First-principles data

Task: estimate the DFT (PBEsol) result for ordered Hf0.75Ti0.25B (Cmmm).
Answer: unit cell dimension a 6.678 Å, lattice constant b 9.455 Å, c-axis length 3.352 Å, volumetric mass density 9.833 g/cc, average nearest-neighbor distance 2.332 Å and min. Hf–1NN distance 2.365 Å

Q: What does DFT-LDA give for CaZrO3 (P3m1) (-2% biaxial strain in the (0001) plane)?
A: The unit cell dimension a is 3.455 Å, the c-axis length is 5.724 Å, the volumetric mass density is 5.032 g/cc, the average nearest-neighbor distance is 2.116 Å, the min. O–1NN distance is 2.000 Å and the maximum distance from O to its first-shell neighbors is 2.590 Å.
As measured, unstrained CaZrO3 (perovskite type, Pnma) has a density of 4.621 g/cm³ (X-ray cell volume).

Q: What does DFT (PBE) give for a sheet of Bi3SbTe6?
A: The unit cell dimension a is 4.397 Å, the lattice constant b is 7.629 Å, the average nearest-neighbor distance is 3.083 Å and the z_max − z_min of the atomic positions is 7.555 Å.

Q: What does DFT (PBE) give for Co3NiSi8 (C2/m) (-2.4% uniaxial strain along [001])?
A: The unit cell dimension a is 12.73 Å, the lattice constant b is 3.840 Å, the c-axis length is 6.426 Å, the volumetric mass density is 4.947 g/cc, the average nearest-neighbor distance is 2.307 Å and the min. Ni–1NN distance is 2.341 Å.

Q: What does DFT (PBEsol) give for Sc12MnCoTe4 (P-62m) (+1.5% biaxial strain in the (0001) plane)?
A: The unit cell dimension a is 7.738 Å, the c-axis length is 7.403 Å, the volumetric mass density is 5.034 g/cc, the average nearest-neighbor distance is 2.815 Å, the min. Co–1NN distance is 2.580 Å and the maximum distance from Co to its first-shell neighbors is 2.580 Å.

Q: What does DFT (PBE) give for Pb3Sn2Se2Te3 (I4mm)?
A: The unit cell dimension a is 4.506 Å, the c-axis length is 32.16 Å, the volumetric mass density is 7.117 g/cc, the average nearest-neighbor distance is 3.033 Å, the min. Sn–1NN distance is 3.040 Å and the maximum distance from Sn to its first-shell neighbors is 3.374 Å.

Q: What does DFT (PBE) give for TaNb2FeC2 (P6_3/mmc)?
A: The unit cell dimension a is 3.137 Å and the c-axis length is 18.20 Å.

Task: estimate the DFT (PBE) result for ordered AlP0.875As0.125 (Pmm2) (-1% uniaxial strain along [010]).
Answer: unit cell dimension a 3.915 Å, lattice constant b 7.751 Å, c-axis length 11.11 Å, volumetric mass density 2.501 g/cc, average nearest-neighbor distance 2.381 Å and min. P–1NN distance 2.374 Å

Q: What does rev-vdW-DF2 give for Sn4AsF4Cl (Cm) (at 4.5 GPa)?
A: The unit cell dimension a is 8.914 Å, the lattice constant b is 7.319 Å, the c-axis length is 5.645 Å, the volumetric mass density is 5.965 g/cc, the average nearest-neighbor distance is 2.328 Å and the min. As–1NN distance is 2.716 Å.

Q: What does DFT (PBEsol) give for cubic perovskite SrZrO3?
A: The unit cell dimension a is 4.134 Å, the volumetric mass density is 5.333 g/cc and the average nearest-neighbor distance is 2.238 Å.
As measured, it has a = 4.154 Å (cubic perovskite) and a density of 5.48 g/cm³ (cubic perovskite, pycnometry).

Task: estimate the DFT (PBEsol) result for VWO5 (I4mm) (at 20 GPa).
Answer: unit cell dimension a 5.059 Å, c-axis length 7.740 Å, volumetric mass density 5.278 g/cc, average nearest-neighbor distance 1.743 Å and average V-site bond length (5 nearest neighbors) 1.755 Å

Q: What does DFT (PBE) give for h-MgO (P63/mmc) (+0.75% uniaxial strain along [0001])?
A: The unit cell dimension a is 3.510 Å, the c-axis length is 4.262 Å, the volumetric mass density is 2.943 g/cc, the average nearest-neighbor distance is 2.027 Å, the min. Mg–1NN distance is 2.027 Å and the maximum distance from Mg to its first-shell neighbors is 2.131 Å.
Experimentally, unstrained MgO (periclase, Fm-3m) has a density of 3.58 g/cm³ (298 K).

Task: estimate the r2SCAN meta-GGA result for B11 TiAg (P4/nmm).
Answer: unit cell dimension a 2.901 Å, c-axis length 8.146 Å, volumetric mass density 7.543 g/cc, average nearest-neighbor distance 2.846 Å, min. Ag–1NN distance 2.901 Å and maximum distance from Ag to its first-shell neighbors 2.928 Å
When TiAg (P4/nmm) is measured, a = 2.903 Å.

Q: What does DFT (PBE) give for TiNBr (Cmmm) (at 6 GPa)?
A: The unit cell dimension a is 6.409 Å, the lattice constant b is 9.346 Å, the c-axis length is 3.131 Å, the volumetric mass density is 5.021 g/cc, the average nearest-neighbor distance is 2.152 Å and the first-shell ⟨d⟩ at the Ti site is 1.989 Å.

Q: What does DFT (PBEsol) give for ScInGaN3 (Imm2) (-2.4% biaxial strain in the (001) plane)?
A: The unit cell dimension a is 3.296 Å, the lattice constant b is 3.307 Å, the c-axis length is 14.73 Å, the volumetric mass density is 5.615 g/cc, the average nearest-neighbor distance is 2.029 Å and the min. Ga–1NN distance is 1.970 Å.

Q: What does PBE+D3(BJ) give for ZrTiS2Se2 (P3m1) (-1.5% biaxial strain in the (0001) plane)?
A: The unit cell dimension a is 3.506 Å, the c-axis length is 11.65 Å, the volumetric mass density is 4.836 g/cc, the average nearest-neighbor distance is 2.517 Å, the min. Zr–1NN distance is 2.516 Å and the maximum distance from Zr to its first-shell neighbors is 2.660 Å.

Q: What does DFT (PBEsol) give for Li4MgGeO4 (C2/m) (at 7.5 GPa)?
A: The unit cell dimension a is 11.18 Å, the lattice constant b is 2.900 Å, the c-axis length is 5.494 Å, the volumetric mass density is 3.634 g/cc, the average nearest-neighbor distance is 1.934 Å and the min. Li–1NN distance is 1.879 Å.

Q: What does DFT (PBEsol) give for In2GeSiO7 (Cm) (-1.5% uniaxial strain along [100])?
A: The unit cell dimension a is 6.501 Å, the lattice constant b is 8.817 Å, the c-axis length is 4.865 Å, the volumetric mass density is 5.379 g/cc, the average nearest-neighbor distance is 1.764 Å and the min. O–1NN distance is 1.608 Å.

Task: estimate the DFT (PBE) result for TaWN2 (P3m1) (+2% biaxial strain in the (11-20) plane).
Answer: unit cell dimension a 3.088 Å, c-axis length 6.325 Å, volumetric mass density 12.81 g/cc, average nearest-neighbor distance 2.002 Å, min. W–1NN distance 1.987 Å and maximum distance from W to its first-shell neighbors 2.135 Å

Task: estimate the DFT (PBE) result for Fe6Co5Ni (Cmmm).
Answer: unit cell dimension a 5.676 Å, lattice constant b 16.97 Å, c-axis length 2.863 Å, volumetric mass density 8.293 g/cc, average nearest-neighbor distance 2.457 Å and min. Ni–1NN distance 2.474 Å

Task: estimate the DFT (PBE) result for TaMo3As4 (P-6m2) (+1% uniaxial strain along [0001]).
Answer: unit cell dimension a 6.723 Å, c-axis length 3.416 Å, volumetric mass density 9.542 g/cc, average nearest-neighbor distance 2.580 Å, min. Ta–1NN distance 2.609 Å and maximum distance from Ta to its first-shell neighbors 2.609 Å

Q: What does DFT-LDA give for HfTa2C3 (Immm) (-0.5% biaxial strain in the (001) plane)?
A: The unit cell dimension a is 3.135 Å, the lattice constant b is 4.440 Å, the c-axis length is 9.487 Å, the volumetric mass density is 14.50 g/cc, the average nearest-neighbor distance is 2.212 Å and the min. Ta–1NN distance is 2.209 Å.

Q: What does DFT (PBEsol) give for HfTi3O8 (C222) (-3% biaxial strain in the (001) plane)?
A: The unit cell dimension a is 5.235 Å, the lattice constant b is 9.545 Å, the c-axis length is 5.589 Å, the volumetric mass density is 5.353 g/cc, the average nearest-neighbor distance is 1.932 Å and the min. Ti–1NN distance is 1.906 Å.

Task: estimate the DFT (PBEsol) result for Ge5SSe2Te2 (Cm) (-4.5% biaxial strain in the (001) plane).
Answer: unit cell dimension a 6.786 Å, lattice constant b 3.815 Å, c-axis length 17.26 Å, volumetric mass density 6.049 g/cc, average nearest-neighbor distance 2.660 Å and min. Ge–1NN distance 2.539 Å

Q: What does DFT (PBE) give for La2YAl3O9 (Cmmm) (+0.8% biaxial strain in the (001) plane)?
A: The unit cell dimension a is 5.398 Å, the lattice constant b is 16.18 Å, the c-axis length is 3.762 Å, the volumetric mass density is 5.981 g/cc, the average nearest-neighbor distance is 2.047 Å and the min. Al–1NN distance is 1.881 Å.

Q: What does DFT (PBE) give for GeBiSbTe4 (P2) (-2.4% biaxial strain in the (001) plane)?
A: The unit cell dimension a is 7.231 Å, the lattice constant b is 8.944 Å, the c-axis length is 7.541 Å, the volumetric mass density is 6.567 g/cc, the average nearest-neighbor distance is 2.888 Å and the min. Bi–1NN distance is 2.971 Å.

Q: What does r2SCAN meta-GGA give for YSc3InN5 (Imm2)?
A: The unit cell dimension a is 3.269 Å, the lattice constant b is 4.632 Å, the c-axis length is 16.34 Å, the volumetric mass density is 5.486 g/cc and the average nearest-neighbor distance is 2.275 Å.

Q: What does DFT (PBE) give for HfWO4 (Pc) (+0.8% biaxial strain in the (010) plane)?
A: The unit cell dimension a is 5.103 Å, the lattice constant b is 5.032 Å, the c-axis length is 5.374 Å, the volumetric mass density is 10.50 g/cc, the average nearest-neighbor distance is 2.062 Å and the min. Hf–1NN distance is 2.058 Å.

Q: What does rev-vdW-DF2 give for PbSi2C2Sn (P3m1) (+1.5% biaxial strain in the (0001) plane)?
A: The unit cell dimension a is 3.202 Å, the c-axis length is 11.70 Å, the volumetric mass density is 6.489 g/cc, the average nearest-neighbor distance is 2.134 Å, the min. Pb–1NN distance is 2.810 Å and the maximum distance from Pb to its first-shell neighbors is 3.202 Å.

Task: estimate the DFT (PBEsol) result for InAg3O2 (Cmce) (-0.5% biaxial strain in the (100) plane).
Answer: unit cell dimension a 6.339 Å, lattice constant b 7.726 Å, c-axis length 9.068 Å, volumetric mass density 7.035 g/cc, average nearest-neighbor distance 2.087 Å and min. Ag–1NN distance 2.043 Å

Task: estimate the DFT (PBEsol) result for spinel MgRh2O4 (Fd-3m) (+2% biaxial strain in the (111) plane).
Answer: unit cell dimension a 8.579 Å, volumetric mass density 6.195 g/cc, average nearest-neighbor distance 2.030 Å, min. Mg–1NN distance 2.003 Å, maximum distance from Mg to its first-shell neighbors 2.034 Å and lattice strain perpendicular to the (111) planes -2.126 %
Measurements on unstrained MgRh2O4 (spinel, Fd-3m) find a = 8.53 Å.

Q: What does DFT (PBE) give for Hg4SSeTe2 (Pm) (at 1.5 GPa)?
A: The unit cell dimension a is 6.301 Å, the lattice constant b is 4.471 Å, the c-axis length is 8.963 Å, the volumetric mass density is 7.686 g/cc, the average nearest-neighbor distance is 2.668 Å and the average Hg-site bond length (4 nearest neighbors) is 2.743 Å.